Rb2ThMo3O12 (C2/c): theory against experiment

### Volume
| source | value | notes |
|---|---|---|
| measured | 16.41 Å³/atom | 293 K, diffraction |
| DFT-r2SCAN | 16.53 Å³/atom | calculated |
| r²SCANh | 16.44 Å³/atom | calculated |